First-principles data

When Al2Sn3N4 [P3m1] is calculated with r2SCAN+rVV10 (remark: the magnetic order is undecided), the net magnetization is 0.0 μB per atom. When Li4FeNbSi2O9(O2) [Pm] is calculated with r2SCAN, the theoretical VBM–CBM gap is 1.8 eV. We ran r2SCAN+rVV10 on GeV2S5 [P-1] and found that its theoretical VBM–CBM gap is 0.0 eV. When LiCo4Mn5Si10N20 [I-4] is calculated with r2SCAN, the ρ is 4.37 g/cm³, the formation energy with respect to competing phases is 38 meV atom⁻¹, the cohesive energy is 5.39 eV per atom and the total density of states (TDOS) at E_F is 0.25 per eV per atom. When KAlTe2 [I-42d] is calculated with r2SCAN, the volume per atom is 36 Å³ per atom. When HfZr3W2Re6 [P3m1] is calculated with r2SCAN, the shear modulus is 70 GPa and the Young's modulus (Y) is 192 GPa. When SnIrO4 [Cmmm] is calculated with r2SCAN (remark: the magnetic order is undecided), the largest site-resolved magnetic moment is 0.42 μB, the net magnetization is 0.00 T, the absolute spin polarisation at the Fermi level is 0.00 % and the energy gain of the FM state over the most stable alternative spin configuration is -6 meV per magnetic atom. When ScTiMn3Ge [P63mc] (j: 0.88, double counting: fixed, bands: pbesol, kelvin: 600) is calculated with PBEsol+DMFT at 600 K with J = 0.88 eV and a fixed double counting, paramagnetic, the PM-state E_gap (DMFT) is 0.0 eV, the DMFT mass renormalization is 1.86, the DMFT electronic specific heat coefficient per formula unit is 21.9 mJ/(mol K²), the maximum persistent local magnetic moment along one axis in the paramagnetic state (DMFT) is 0.83 μB and the largest instantaneous local magnetic moment along one axis from DMFT is 2.25 μB. When Ag2Bi2O3 [Pm] is calculated with r2SCAN+rVV10, the formation energy from the elements is -0.9 eV per atom. We ran r2SCAN on the (011) surface of Co5Ga6 [Immm] and found that its γ_surf is 1.7 J m⁻². When Nb3Pd4C3 [I4/mmm] is calculated with r2SCAN, the ρ is 9.11 g/cm³, the formation energy with respect to competing phases is 213 meV atom⁻¹, the cohesive energy is 6.10 eV per atom and the total density of states (TDOS) at E_F is 0.42 per eV per atom. When Sr3IrO5 [Pcca] is calculated with r2SCAN, the formation energy from the elements is -2.4 eV per atom. When Au2IrWSe6 [P1] is calculated with r2SCAN+rVV10, the ρ is 8.77 g/cm³, the formation energy with respect to competing phases is 143 meV atom⁻¹, the cohesive energy is 4.20 eV per atom and the total density of states (TDOS) at E_F is 0.30 per eV per atom. We ran r2SCAN on Sr2LaScO5 [P212121] and found that its formation energy from the elements is -3.4 eV per atom. When Fe2Pd3CuAl6 [P-3m1] is calculated with r2SCAN, the formation energy with respect to competing phases is 41 meV atom⁻¹ and the total density of states (TDOS) at E_F is 0.36 per eV per atom. When NaBO2 [R-3c] is calculated with r2SCAN, the volume per atom is 11 Å³ per atom. As measured, NaBO2 (R-3c) has a volume of 11.08 Å³/atom (diffraction).